First-principles data

r²SCAN+rVV10 run on MgHgS2 [I-42d] finished: magnetic moment per atom = 0.00 Bohr magnetons per atom
PBEsol run on Hf4AuC2N [R-3m] finished: formation energy from the elements = -1.12 eV atom⁻¹
r²SCAN run on Ti3NbSi3 [Pm-3m] finished: magnetic moment per atom = 0.00 Bohr magnetons per atom
r²SCAN run on Sm5Ir3 [P4/ncc], (201) surface finished: surface energy = 1.16 J m-2
r²SCAN+rVV10 run on wurtz-stannite Cu2CdSiSe4, (230) surface plane (remark: perhaps lowered by a distortion) finished: surface energy = 0.44 J m-2
HSE06 run on CuHg2AlSe4 [I-4] finished: theoretical band-gap energy = 0.86 eV
r²SCAN run on ordered Ti3Sn0.75Ge0.25O8 [C2], (010) surface plane finished: surface energy = 1.27 J m-2
PBEsol run on W3Re [Fm-3m], (111) surface plane finished: work function Φ = 4.31 eV
PBEsol run on TaMoN [P4/nmm] finished: cell volume per atom = 12.1 Å^3/atom [observed: volume 12.34 Å³/atom (diffraction)]
r²SCAN+rVV10 run on La5Ge4 [Pnma], (001) surface plane finished: work function Φ = 2.50 eV
an estimate of Ce³⁺'s light (PBEsol ΔSCF and a learned potential's force constants) run on LaAg(CO3)2 [Pmc2_1] (remark: in a strongly distorted host) finished: Ce(III) luminescence Stokes shift (est.) = 0.35 eV, estimated bandwidth of each component of the Ce³⁺ emission doublet at 300 K = 250 meV
r²SCAN+rVV10 run on Cu2SnTe2Se [Imm2], (101) surface finished: surface energy = 0.41 J m-2
r²SCAN run on Mg2V2O7 (magnesium pyrovanadate) [P-1] finished: formation energy from the elements = -2.74 eV atom⁻¹ [observed: formation enthalpy -2835.9 kJ/mol (triclinic, 298 K)]
r²SCAN run on Fe5AlSi4 [P4/mmm], Ni_i defect finished: volume change on inserting one Ni atom = 26.2 Å³, change in total magnetization of the cell upon insertion of one Ni atom = 4.84 μB
r²SCAN run on La3Hg [P63/mmc] finished: cell volume per atom = 31.7 Å^3/atom
r²SCAN run on Ag2ZnIn2S5 [I-42d] finished: theoretical minimum direct band gap = 1.06 eV